First-principles data

In3GaAl2N6 in No. 156 (-2% [0001] uniaxial strain) was studied in HSE06@PBE, where its calculated energy band gap equals 1.3 eV. Pb2HfGeN4 in No. 8 (+3% [100] uniaxial strain) was studied in DFT (PBE), where its calculated energy band gap equals 1.8 eV. LiMg2Zn in No. 225 was studied in PBE+D3, where its calculated energy band gap equals 0.0 eV. In2GaAlO6 in No. 187 was studied in DFT (PBEsol), where its calculated energy band gap equals 1.5 eV. NbMoV2Se8 in No. 47 was studied in DFT (PBEsol), where its calculated energy band gap equals 0.0 eV. In experiments on unstrained Al2Ru (Fddd), the band gap is 0.3 eV (polycrystal, 95% dense, Arrhenius fit of resistivity above 500 K). Al2Ru in No. 164 (fixed Al2Cu cell) was studied in DFT (PBE), where its calculated energy band gap equals 0.0 eV. When Zn3P2 (P42/nmc) is measured, the band gap is 1.5 eV. Zn3P2 in Ia-3 was studied in PBE0@PBE, where its calculated energy band gap equals 1.7 eV. BaHI in P4/nmm (+3.38% shear strain between [100] and [001]) was studied in DFT (PBE), where its calculated energy band gap equals 2.4 eV.